Crystal & Symmetry & Case & measured & Functional & Remark & Result \\
\hline
stishovite (SiO$_2$) & - & (001)-oriented surface, 4.0 Å thick & SiO2 (amorphous): electron affinity = 0.9 eV (298 K) & r2SCAN+D3(BJ)-ATM & - & conduction band minimum below the vacuum level 4.39 eV \\
ordered PbSe$_{0.5}$Te$_{0.5}$(11$\bar{2}$0) slab & R$\bar{3}$m & 4.4 Å thick & - & HSE & - & E$_{vac}$ − E$_{VBM}$ 5.08 eV \\
ordered In$_{0.5}$Ga$_{0.5}$Se & P$\bar{3}$m1 & - & - & MACE-MPA-0+D3(BJ) (machine-learned potential) & - & Hill shear modulus 18.38 GPa; E$_{Hill}$ 46.68 GPa; elastic modulus C$_{11}$ 77.08 GPa; elastic modulus C$_{12}$ 27.33 GPa; elastic modulus C$_{13}$ 12.62 GPa; elastic modulus C$_{33}$ 54.12 GPa \\
CdO(110) slab & F$\bar{4}$3m & 9.0 Å thick & CdO (Fm-3m): mean surface energy = 0.5 J/m² (rough surface enthalpy from heat of dissolution of powder, heat of solution calorimetry) & rSCAN & doubtful: it includes the strain energy of another functional's geometry & surface formation energy 0.91 J/m^2 \\
AlZnScO$_4$(11$\bar{2}$0) slab & R3m & 6.4 Å thick & - & LDA & - & mean nearest-neighbour (NN) spacing 1.867 Å; slab thickness between the outermost nuclei 5.104 Å; shortest nearest-neighbor distance 1.759 Å \\
NbAlMg$_2$O$_6$ & R3 & Au on the Mg site (site 1 of 2), 25% Au substitution & - & GGA-PBE & - & unit-cell parameter a 5.139 Å; unit cell dimension c 14.29 Å; average bond length at the dopant site (6 nearest neighbors) 2.343 Å; ΔV/V (per-atom volumes) 4.171 % \\
Pb$_2$Rh(101) slab & I4/mcm & 11.0 Å thick & - & GGA-PBE & - & vacuum work function 3.98 eV \\
Ag2InSn & P21/m & (010) surface, 7.4 Å film & - & GGA-PBEsol & - & mean nearest-neighbour (NN) spacing 2.847 Å; slab thickness between the outermost nuclei 5.189 Å; shortest nearest-neighbor distance 2.781 Å \\
fcc Au(111) slab & - & 14.1 Å thick & - & WC+SOC & - & density of states within about 0.2 eV of the Fermi energy 0.308 states/eV per atom \\
Nb$_2$CAs MAX phase & P6$_3$/mmc & neutral vacancy on the C sublattice, supercell of 32 atoms & - & r²SCAN & - & density of states within about 0.4 eV of the Fermi energy 0.328 states/eV per atom \\
ordered NiP$_{0.5}$As$_{0.5}$(11$\bar{2}$0) slab & P$\bar{6}$m2 & 5.2 Å thick & - & rVV10 & - & vacuum work function 5.07 eV \\
ordered Zn$_{0.75}$Cd$_{0.25}$Te & P$\bar{4}$3m & - & - & GGA-PBEsol & - & density 5.814 g cm⁻³; mean nearest-neighbour (NN) spacing 2.653 Å; unit-cell parameter a 6.161 Å; average distance from Cd to its 4 nearest neighbors 2.768 Å; average distance from Zn to its 4 nearest neighbors 2.636 Å \\
Bi$_2$Mg$_2$Ba & P$\bar{3}$m1 & Sn on the Bi site, 16.7% Sn substitution & - & r²SCAN & - & unit-cell parameter a 4.855 Å; unit cell dimension c 8.337 Å; average bond length at the dopant site (4 nearest neighbors) 2.904 Å; ΔV/V (per-atom volumes) -0.378 % \\
ordered CdTe$_{0.75}$S$_{0.25}$ & P$\bar{4}$3m & - & - & LDA & - & calculated energy gap 0.49 eV \\
rock salt AgBr & - & - & volume = 24.07 Å³/atom (diffraction) & GGA-PBEsol & - & volume per atom 22.8 Å3/atom \\
ordered LiGa$_{0.5}$Al$_{0.5}$O$_2$(010) slab & C2/m & 4.3 Å thick & - & GGA-PBEsol & - & conduction band minimum below the vacuum level 3.31 eV \\